r2SCAN predicts that A15 Nb₃Bi has a Poisson's ratio from the Hill-averaged bulk and shear moduli of 0.312, a speed of sound (longitudinal, polycrystalline) of 5.001 km/s, a S-wave velocity of the polycrystalline material of 2.611 km/s and a Debye temperature (elastic) of 324.9 K. PBE gives gamma′-TiNi₃ a Poisson's ratio from the Hill-averaged bulk and shear moduli of 0.290, a speed of sound (longitudinal, polycrystalline) of 6.301 km/s, a S-wave velocity of the polycrystalline material of 3.429 km/s and a Debye temperature (elastic) of 501.0 K. MACE-MPA-0 (machine-learned potential) gives CuInHfO₄ in Imma a Poisson's ratio from the Hill-averaged bulk and shear moduli of 0.302, a speed of sound (longitudinal, polycrystalline) of 5.086 km/s, a S-wave velocity of the polycrystalline material of 2.707 km/s and a Debye temperature (elastic) of 386.1 K. PBE predicts that fcc Cd has a Poisson's ratio from the Hill-averaged bulk and shear moduli of 0.441, a speed of sound (longitudinal, polycrystalline) of 2.612 km/s, a S-wave velocity of the polycrystalline material of 0.851 km/s and a Debye temperature (elastic) of 102.1 K. When Cd (P63/mmc) is measured, the longitudinal speed of sound is 2.8 km/s and the transverse speed of sound is 1500 m/s (from measured elastic properties). When Cd (hcp, P63/mmc) is measured, the Poisson's ratio is 0.29. When Cd (phase not stated) is measured, the Debye temperature is 209 K (single crystal, crystalline state). PBE predicts that ordered Sr₀.₈₇₅Ca₀.₁₂₅ in Fm3̄m has a Poisson's ratio from the Hill-averaged bulk and shear moduli of 0.291, a speed of sound (longitudinal, polycrystalline) of 2.854 km/s, a S-wave velocity of the polycrystalline material of 1.550 km/s, a Debye temperature (elastic) of 137.0 K and a highest zone-center phonon frequency of the computed cell of 131.5 cm^-1. PBEsol gives beta-NiAl a Poisson's ratio from the Hill-averaged bulk and shear moduli of 0.307, a speed of sound (longitudinal, polycrystalline) of 6.740 km/s, a S-wave velocity of the polycrystalline material of 3.553 km/s and a Debye temperature (elastic) of 520.7 K. Experiment gives NiAl (Pm-3m) a Poisson's ratio of 0.31 (CsCl type (B2)). PBE predicts that In4Sb3P in P-43m (remark: doubtful) has a Poisson's ratio from the Hill-averaged bulk and shear moduli of 0.335, a calculated Vickers hardness (empirical relation) of 2.353 GPa, a speed of sound (longitudinal, polycrystalline) of 3.442 km/s, a S-wave velocity of the polycrystalline material of 1.713 km/s and a Debye temperature (elastic) of 177.7 K. PBEsol predicts that Na in Im3̄m has a Poisson's ratio from the Hill-averaged bulk and shear moduli of 0.335. As measured, Na (Im-3m) has a Poisson's ratio of 0.34. PBEsol predicts that zinc-blende Sn₀.₅Ge₀.₅ has a Poisson's ratio from the Hill-averaged bulk and shear moduli of 0.253, a speed of sound (longitudinal, polycrystalline) of 4.107 km/s, a S-wave velocity of the polycrystalline material of 2.361 km/s and a Debye temperature (elastic) of 255.3 K. r2SCAN predicts that rock-salt ZrN in Fm3̄m has a Poisson's ratio from the Hill-averaged bulk and shear moduli of 0.249, a speed of sound (longitudinal, polycrystalline) of 8.110 km/s, a S-wave velocity of the polycrystalline material of 4.690 km/s and a Debye temperature (elastic) of 675.9 K. In experiments on it, the Poisson's ratio is 0.25 and the Debye temperature is 515 K (B1, calorimetric, computed per mole of metal atoms, not per mole of all atoms, low-temperature specific heat). PBEsol gives half-Heusler LiZnP a Poisson's ratio from the Hill-averaged bulk and shear moduli of 0.190, a speed of sound (longitudinal, polycrystalline) of 6.191 km/s, a S-wave velocity of the polycrystalline material of 3.829 km/s and a Debye temperature (elastic) of 507.3 K. r2SCAN predicts that bcc Ta has a Poisson's ratio from the Hill-averaged bulk and shear moduli of 0.352, a speed of sound (longitudinal, polycrystalline) of 4.194 km/s, a S-wave velocity of the polycrystalline material of 2.005 km/s and a Debye temperature (elastic) of 255.4 K. Experiment gives it a Poisson's ratio of 0.35 (annealed), a longitudinal speed of sound of 4.1 km/s (polycrystal, 293 K), a transverse speed of sound of 2040 m/s (polycrystal) and a Debye temperature of 245 K (bcc, 298 K). EAM (force field) predicts that Pd has a Poisson's ratio from the Hill-averaged bulk and shear moduli of 0.383, a speed of sound (longitudinal, polycrystalline) of 4.659 km/s, a S-wave velocity of the polycrystalline material of 2.028 km/s and a Debye temperature (elastic) of 278.2 K. Experiment gives it a Poisson's ratio of 0.375, a longitudinal speed of sound of 4540 m/s (fcc, 293 K), a transverse speed of sound of 1900 m/s (fcc) and a Debye temperature of 275 K. PBEsol gives Au a Poisson's ratio from the Hill-averaged bulk and shear moduli of 0.433, a speed of sound (longitudinal, polycrystalline) of 3.292 km/s, a S-wave velocity of the polycrystalline material of 1.129 km/s and a Debye temperature (elastic) of 148.6 K. Experimentally, it has a Poisson's ratio of 0.42 (fcc), a longitudinal speed of sound of 3.24 km/s (approximate), a transverse speed of sound of 1.2 km/s (polycrystal, 295 K) and a Debye temperature of 165 K (fcc, 0 K, calorimetric). PBEsol predicts that L12 FeCu₃ in Pm3̄m (remark: not the ground state) has a Poisson's ratio from the Hill-averaged bulk and shear moduli of 0.396. PBE gives Mo a Poisson's ratio from the Hill-averaged bulk and shear moduli of 0.303, a speed of sound (longitudinal, polycrystalline) of 6.431 km/s, a S-wave velocity of the polycrystalline material of 3.420 km/s and a Debye temperature (elastic) of 453.4 K. Experimentally, it has a Poisson's ratio of 0.293 (fiber), a longitudinal speed of sound of 6475 m/s, or 6.475 km/s (293 K), a transverse speed of sound of 3505 m/s (293 K) and a Debye temperature of 450 K (calorimetric, low-temperature limit). MACE-MPA-0 (machine-learned potential) predicts that NaCdGa₂ in Fm3̄m has a Poisson's ratio from the Hill-averaged bulk and shear moduli of 0.374. LDA predicts that GaP has a Poisson's ratio from the Hill-averaged bulk and shear moduli of 0.241, a speed of sound (longitudinal, polycrystalline) of 6.245 km/s, a S-wave velocity of the polycrystalline material of 3.648 km/s and a Debye temperature (elastic) of 445.9 K. Measurements on it find a Poisson's ratio of 0.31 (single crystal), a longitudinal speed of sound of 6.32 km/s (298 K), a transverse speed of sound of 3.75 km/s and a Debye temperature of 436 K (calorimetric, low-temperature limit). PET-OMat-S (machine-learned potential) predicts that Ge5C3 in P-43m has a Poisson's ratio from the Hill-averaged bulk and shear moduli of 0.213, a calculated Vickers hardness (empirical relation) of 13.44 GPa, a speed of sound (longitudinal, polycrystalline) of 6.580 km/s, a S-wave velocity of the polycrystalline material of 3.975 km/s and a Debye temperature (elastic) of 534.0 K. r2SCAN+rVV10 gives rock-salt TiN in Fm-3m a Poisson's ratio from the Hill-averaged bulk and shear moduli of 0.236, a speed of sound (longitudinal, polycrystalline) of 10.14 km/s, a S-wave velocity of the polycrystalline material of 5.960 km/s and a Debye temperature (elastic) of 931.0 K. Measurements on it find a Poisson's ratio of 0.19 (cubic), a longitudinal speed of sound of 9.4 km/s (Brillouin scattering), a transverse speed of sound of 5.72 km/s (Brillouin scattering) and a Debye temperature of 636 K (B1, calorimetric, computed per mole of metal atoms only, low-temperature specific heat). PET-MAD-S 1.6 (machine-learned potential) gives zinc-blende CdSe in F-43m a Poisson's ratio from the Hill-averaged bulk and shear moduli of 0.357, a speed of sound (longitudinal, polycrystalline) of 3.525 km/s, a S-wave velocity of the polycrystalline material of 1.662 km/s and a Debye temperature (elastic) of 181.5 K. Experimentally, CdSe (P63mc) has a Poisson's ratio of 0.37, a longitudinal speed of sound of 3.63 km/s, a transverse speed of sound of 1.54 km/s (single crystal, 300 K, piezoelectrically active shear mode) and a Debye temperature of 181 K. r2SCAN gives Ba in Im-3m a Poisson's ratio from the Hill-averaged bulk and shear moduli of 0.213, a speed of sound (longitudinal, polycrystalline) of 2.177 km/s, a S-wave velocity of the polycrystalline material of 1.314 km/s and a Debye temperature (elastic) of 107.6 K. Measurements on it find a Poisson's ratio of 0.28 (bcc), a longitudinal speed of sound of 2080 m/s (295 K), a transverse speed of sound of 1160 m/s (295 K) and a Debye temperature of 110 K (approximate value). r2SCAN predicts that ordered InP₀.₇₅Sb₀.₂₅ in P4̄3m has a Poisson's ratio from the Hill-averaged bulk and shear moduli of 0.285, a calculated Vickers hardness (empirical relation) of 4.601 GPa, a speed of sound (longitudinal, polycrystalline) of 4.497 km/s, a S-wave velocity of the polycrystalline material of 2.466 km/s and a Debye temperature (elastic) of 269.8 K. SevenNet-0 (machine-learned potential) gives fergusonite LaNbO4 in C2/c (remark: doubtful) a Poisson's ratio from the Hill-averaged bulk and shear moduli of 0.374, a speed of sound (longitudinal, polycrystalline) of 5.061 km/s, a S-wave velocity of the polycrystalline material of 2.270 km/s and a Debye temperature (elastic) of 312.4 K. r2SCAN predicts that B2 AlRu has a Poisson's ratio from the Hill-averaged bulk and shear moduli of 0.275, a speed of sound (longitudinal, polycrystalline) of 6.865 km/s, a S-wave velocity of the polycrystalline material of 3.827 km/s and a Debye temperature (elastic) of 535.9 K. As measured, it has a Poisson's ratio of 0.28 (polycrystal, experimental column of Table 8). PBEsol gives IrCo₂Ag in Pmmm a Poisson's ratio from the Hill-averaged bulk and shear moduli of 0.277, a speed of sound (longitudinal, polycrystalline) of 4.829 km/s, a S-wave velocity of the polycrystalline material of 2.682 km/s and a Debye temperature (elastic) of 377.4 K. PBEsol gives Zn₄SnSiO₈ in F4̄3m a Poisson's ratio from the Hill-averaged bulk and shear moduli of 0.376, a speed of sound (longitudinal, polycrystalline) of 6.314 km/s, a S-wave velocity of the polycrystalline material of 2.811 km/s and a Debye temperature (elastic) of 429.5 K. PBEsol gives Sc2ZnO4 in Fd-3m a Poisson's ratio from the Hill-averaged bulk and shear moduli of 0.297, a speed of sound (longitudinal, polycrystalline) of 7.726 km/s, a S-wave velocity of the polycrystalline material of 4.152 km/s and a Debye temperature (elastic) of 606.2 K. PBEsol predicts that Al in Fm-3m has a Poisson's ratio from the Hill-averaged bulk and shear moduli of 0.339, a speed of sound (longitudinal, polycrystalline) of 6.628 km/s, a S-wave velocity of the polycrystalline material of 3.273 km/s and a Debye temperature (elastic) of 431.6 K. When it is measured, the Poisson's ratio is 0.34 (face-centered cubic), the longitudinal speed of sound is 6.42 km/s (298 K), the transverse speed of sound is 3.1 km/s (273 K) and the Debye temperature is 398 K (fcc). PBEsol predicts that CsBiO₃ in Pm3̄m has a Poisson's ratio from the Hill-averaged bulk and shear moduli of 0.200, a speed of sound (longitudinal, polycrystalline) of 4.717 km/s, a S-wave velocity of the polycrystalline material of 2.889 km/s and a Debye temperature (elastic) of 374.6 K. LDA gives spinel MgIn₂O₄ in Fd3̄m a Poisson's ratio from the Hill-averaged bulk and shear moduli of 0.319, a speed of sound (longitudinal, polycrystalline) of 6.224 km/s, a S-wave velocity of the polycrystalline material of 3.207 km/s and a Debye temperature (elastic) of 461.8 K. PBE gives cubic CdS in F4̄3m a Poisson's ratio from the Hill-averaged bulk and shear moduli of 0.354, a speed of sound (longitudinal, polycrystalline) of 4.096 km/s, a S-wave velocity of the polycrystalline material of 1.946 km/s and a Debye temperature (elastic) of 219.7 K. Measurements on CdS (P63mc) find a Poisson's ratio of 0.38 and a Debye temperature of 210 K (300 K). Measurements on CdS (hexagonal, point group 6mm, P63mc) find a longitudinal speed of sound of 4500 m/s (single crystal, extensional mode) and a transverse speed of sound of 1800 m/s (single crystal, shear mode).